Compound; Space group; System; Method; Remark; Result; measured
C18H12; C2/c; at 2 GPa; HSE06+D3; -; "calculated minimum vertical band gap 3.095 eV; hole effective mass (harmonic mean over directions) 1.550 m_e"; C18H12 (C2/c) at ambient pressure: optical gap = 3.3 eV (20 K, transmission EELS)
MnCdO3; I4/mcm; on the lattice of CdTiO3; r2SCAN; -; "electronic DOS in a window of about ±0.2 eV centered on the Fermi energy 0.121 states/eV per atom; spin polarization near the Fermi level -18.60 %; highest spin moment of any atom 2.924 Bohr magnetons"; -
Fe2Pt7; P-31m; +1.5% uniaxial strain along [0001]; LDA; -; net magnetization 0.90 μB per atom; -
La2CrAlO6; P4/mmm; -; PBEsol; "not the ground state; without LO-TO splitting"; highest-frequency Γ mode without LO–TO splitting 764 cm-1; -
CoNiSi2; P21; +5.4% shear strain between [010] and [001]; WC; -; electronic DOS in a window of about ±0.2 eV centered on the Fermi energy 0.406 states/eV per atom; -
Ti2CN; P-3m1; P-3m1 order with 100% unlike pairs; PET-OMat-S (machine-learned potential); -; volume per atom 9.9 Å³/atom; -
HfAl2ZnN4; Pm; -; r2SCAN; -; ⟨d_NN⟩ (Hf site, 4-fold coordination) 2.031 Å; -
Zr4AsSe5; C2/m; -; MACE-MPA-0 (machine-learned potential); -; bulk modulus B_0 51 GPa; -
NbZrSiGe; Pmmm; -; MACE-MPA-0 (machine-learned potential); -; lowest zone-center optical phonon frequency (negative if imaginary) -60.77 cm-1; -
Mo14NbTi; Cmmm; -; SG4; -; electronic DOS in a window of about ±0.4 eV centered on the Fermi energy 0.591 states/eV per atom; -
Re5Ta4Ti; P4/mmm; -; PBEsol; -; "electronic DOS in a window of about ±0.2 eV centered on the Fermi energy 0.484 states/eV per atom; polycrystalline shear modulus in the Voigt-Reuss-Hill approximation 135.6 GPa; VRH Young's modulus 351.4 GPa; elastic constant C11 495.1 GPa; elastic constant C12 185.0 GPa; elastic constant C13 183.4 GPa"; -
Ni2Mn; P2_1/m; -1.5% uniaxial strain along [100]; r2SCAN; doubtful: the cells may be in different spin or electronic states, so their differences needn't come from the stated change; "electronic DOS in a window of about ±0.4 eV centered on the Fermi energy 1.063 states/eV per atom; spin polarization near the Fermi level -8.38 %; highest spin moment of any atom 3.621 Bohr magnetons"; -
AlHg2CuTe4; Pmn2_1; -3% uniaxial strain along [100]; r2SCAN; -; volume per atom 30.8 Å³/atom; -
Sn4Se3Te; -; sheet, +0.75% biaxial strain in its plane; SCAN+rVV10; -; hole effective mass (harmonic mean over directions) 0.205 m_e; -
ReF6 (rhenium hexafluoride); R-3; -; r2SCAN+D3(BJ); -; calculated band gap 0.00 eV; -
NiCu; Pm-3m; on the lattice of IrCu; MS-B86bl; -; net magnetization 0.22 μB per atom; -